TlSe-type STl was studied in HSEsol, where its formation energy equals -0.26 eV per atom. In experiments on it, the formation enthalpy is -52.72 kJ/mol, or -0.2732 eV/atom (298 K).
Within LDA, α-H2Mg is found to have a formation energy of -0.30 eV per atom. In experiments on H2Mg (P42/mnm), the formation enthalpy is -74 kJ/mol (from hydrogen-saturated metal and H2 gas, van't Hoff plot).
A15 AuNb3 was studied in B3LYP, where its m_spin(Nb) equals 0.18 μ_B.
Within HSE06, Bi12O20Ti (space group I23) (on the r2SCAN structure) is found to have a calculated smallest valence-to-conduction band separation at the same k-point of 3.94 eV.
antifluorite Li2S was studied in HSE06, where its calculated smallest valence-to-conduction band separation at the same k-point equals 5.36 eV.
scheelite-type CaO4W was studied in BLYP, where its formation energy equals -2.84 eV per atom. Experiment gives CaO4W (I41/a) a formation enthalpy of -2.837 eV/atom (298 K).
Within HSE06, cubic BaO3Sn is found to have a formation energy of -2.26 eV per atom.
Within B3LYP, BaIn2La2Se7 (space group Pbam) is found to have a calculated smallest valence-to-conduction band separation at the same k-point of 2.01 eV.
eskolaite (Cr2O3) was studied in r2SCAN, where its m_spin(Cr) equals 2.35 μ_B. As measured, it has an ordered moment of 2.48 μB (for Cr, by spherical neutron polarimetry).
Within HSE06+D3, LuPd3 (space group Pm-3m) is found to have a formation energy of -1.08 eV per atom.
Within r2SCAN, A15 AlNb3 (space group Pm-3n) is found to have a cell volume per atom of 17.4 Å3/atom.
Within r2SCAN, CdCsGdSe3 (space group Cmcm) is found to have a cell volume per atom of 32.5 Å3/atom. In experiments on it, the volume is 31.48 Å³/atom (153 K, diffraction).
orthoferrite FeO3Yb was studied in PBEsol, where its a equals 5.411 Å, its b-axis length equals 7.348 Å and its cell parameter along the c axis equals 5.146 Å. Experiment gives FeO3Yb (Pnma) a = 5.557, b = 7.57, c = 5.231 Å (powder XRD, on the paper's own axes).
Within revPBE+D3, pyrochlore Cd2O7Re2 is found to have a m_spin(Re) of 0.00 μ_B.
Within HSEsol, MoO7SeZn2 (space group P21) is found to have a calculated energy gap of 5.37 eV.
Within HSE06+D3, InKS2 (space group C2/c) is found to have a calculated energy gap of 3.33 eV.